Computed values

monoclinic Th₃B₂C₃ (P2/m)
functional: DFT (PBEsol)
mean atomic volume: 15.4 Å^3/atom

tetragonal Tl₂HgGeS₄ (I-42m)
functional: HSE06+D3
mean atomic volume: 23.8 Å^3/atom

orthorhombic lithium perrhenate (Cmc2₁)
functional: r²SCAN+U
mean atomic volume: 19.7 Å^3/atom
lab value: LiReO4 (P-1): volume 14.47 Å³/atom (diffraction)

tetragonal Cs₃Sr₂Cl₇ (I4/mmm)
functional: DFT (r2SCAN)
mean atomic volume: 38.1 Å^3/atom

tetragonal LaBiO₂Te (I4mm)
functional: r²SCAN+D4
mean atomic volume: 21.1 Å^3/atom

cubic La₂MnH₆ (Fm-3m)
functional: DFT (r2SCAN)
mean atomic volume: 11.1 Å^3/atom

rhombohedral K₅CuSb₂ (R-3m)
functional: HSEsol
mean atomic volume: 35.0 Å^3/atom

monoclinic Al₃PSe₃ (Pc)
functional: DFT (r2SCAN)
mean atomic volume: 23.7 Å^3/atom